Computed values

* yttrium oxyselenide (Y2O2Se) [P-3m1]: r2SCAN meta-GGA minimum optical phonon frequency ω_min at the Γ point (imaginary modes negative) 139.4 cm^-1, average lattice thermal conductivity at 300 K 15.37 W m-1 K-1, κ_lat ⊥ c at 300 K 16.19 W m-1 K-1, lattice thermal conductivity in the c direction at 300 K 13.73 W m-1 K-1, isotropic average of the lattice thermal conductivity tensor at 300 K in the absence of isotopic disorder 16.01 W m-1 K-1
* HfZr2 [P6/mmm], -1.5% biaxial strain in the (0001) plane: AM05 minimum optical phonon frequency ω_min at the Γ point (imaginary modes negative) 81.96 cm^-1
* BeMgCd2Te4 [P-42m], +0.8% biaxial strain parallel to (001): r2SCAN meta-GGA minimum optical phonon frequency ω_min at the Γ point (imaginary modes negative) 39.52 cm^-1, ⟨ε∞⟩ 6.715, static refractive index n(0) averaged over directions 2.591, signed birefringence (nε − nω) 0.009
* HfIr2Ga [I4/mmm], -2.4% biaxial strain parallel to (001): vdW-DF-cx minimum optical phonon frequency ω_min at the Γ point (imaginary modes negative) 127.7 cm^-1
* WRh2Cu [Pmmm]: DFT (PBEsol) minimum optical phonon frequency ω_min at the Γ point (imaginary modes negative) 114.3 cm^-1, total EPC strength λ 0.366, electron mean free path at 300 K 8.450 nm
* Ti2Pt2S3Se5 [Pm], +0.75% uniaxial strain along [001]: r2SCAN+D3(BJ) minimum optical phonon frequency ω_min at the Γ point (imaginary modes negative) -60.89 cm^-1
* Al6P5As [C222], ε_[010] = +2.4%, uniaxial: DFT (PBEsol) minimum optical phonon frequency ω_min at the Γ point (imaginary modes negative) 107.6 cm^-1, average lattice thermal conductivity at 300 K 38.90 W m-1 K-1, isotropic average of the lattice thermal conductivity tensor at 300 K in the absence of isotopic disorder 38.90 W m-1 K-1
* YCo2Si2 [I4/mmm], in the unit cell of CaCo2Si2: DFT (PBEsol) minimum optical phonon frequency ω_min at the Γ point (imaginary modes negative) 170.8 cm^-1
* Rb2K2CdSb2 [R-3m]: PET-OMat-S (machine-learned potential) minimum optical phonon frequency ω_min at the Γ point (imaginary modes negative) 27.60 cm^-1, average lattice thermal conductivity at 300 K 0.417 W m-1 K-1, κ_lat ⊥ c at 300 K 0.459 W m-1 K-1, lattice thermal conductivity in the c direction at 300 K 0.335 W m-1 K-1, isotropic average of the lattice thermal conductivity tensor at 300 K in the absence of isotopic disorder 0.418 W m-1 K-1
* FeScF6 [R-3]: DFT (PBEsol) minimum optical phonon frequency ω_min at the Γ point (imaginary modes negative) 52.28 cm^-1
* MgSc3Ag2 [P4/mmm], in the unit cell of MgSc3Pd2: DFT (PBEsol) minimum optical phonon frequency ω_min at the Γ point (imaginary modes negative) 86.32 cm^-1
* NaTaOCl4 [C2], -2.4% biaxial strain in the (100) plane: HSE06+D3(BJ) minimum optical phonon frequency ω_min at the Γ point (imaginary modes negative) 39.03 cm^-1
* lutetium tantalate (LuTaO4) [I41/a]: DFT (PBEsol) minimum optical phonon frequency ω_min at the Γ point (imaginary modes negative) 75.28 cm^-1, ⟨ε∞⟩ 4.797, static refractive index n(0) averaged over directions 2.190, signed birefringence (nε − nω) -0.059 [measured: LuTaO4 (M'-type fergusonite, P2/a, P2/c): electronic permittivity 4.18 (ceramic, 300 K, infrared reflectivity fit)]
* RbLiCd3O4 [Cm]: MACE-MPA-0 (machine-learned potential) minimum optical phonon frequency ω_min at the Γ point (imaginary modes negative) 54.26 cm^-1
* CSe [Pnma], under 1 GPa pressure: r2SCAN+D3(BJ) minimum optical phonon frequency ω_min at the Γ point (imaginary modes negative) -34.76 cm^-1
* In2AlGaSe4 [I-42m], in the unit cell of In2AlGaTe4: DFT (PBEsol) minimum optical phonon frequency ω_min at the Γ point (imaginary modes negative) -41.23 cm^-1
* BaVPO6 [P312]: PET-OMAD-S (machine-learned potential) minimum optical phonon frequency ω_min at the Γ point (imaginary modes negative) 45.00 cm^-1
* zinc-blende BeS [F-43m], +3% biaxial strain in the (001) plane: DFT (PBEsol) minimum optical phonon frequency ω_min at the Γ point (imaginary modes negative) 547.3 cm^-1
* La2InN [P63/mmc]: DFT (PBEsol) minimum optical phonon frequency ω_min at the Γ point (imaginary modes negative) 23.88 cm^-1
* Bi3SbS3Te3 [Pm], uniaxial [010] strain of -2.4%, laterally clamped: rVV10 minimum optical phonon frequency ω_min at the Γ point (imaginary modes negative) 22.11 cm^-1
* SbGaSSe2 [R3m]: rVV10 minimum optical phonon frequency ω_min at the Γ point (imaginary modes negative) 27.31 cm^-1
* La2Zn2AsSbO2 [P4mm], +2.4% biaxial strain parallel to (001): MACE-MPA-0 (machine-learned potential) minimum optical phonon frequency ω_min at the Γ point (imaginary modes negative) 49.37 cm^-1
* chalcopyrite magnesium silicon nitride [I-42d], under 5 GPa pressure: DFT (PBEsol) minimum optical phonon frequency ω_min at the Γ point (imaginary modes negative) 298.7 cm^-1, average lattice thermal conductivity at 300 K 64.00 W m-1 K-1, κ_lat ⊥ c at 300 K 67.05 W m-1 K-1, lattice thermal conductivity in the c direction at 300 K 57.91 W m-1 K-1, isotropic average of the lattice thermal conductivity tensor at 300 K in the absence of isotopic disorder 68.12 W m-1 K-1 [measured: MgSiN2 (Pna21) at ambient pressure: thermal conductivity 21.9 W/(m K) (ceramic)]
* CrAs2 [C2/m], +4.5% uniaxial strain along [001]: DFT (PBEsol) minimum optical phonon frequency ω_min at the Γ point (imaginary modes negative) 124.1 cm^-1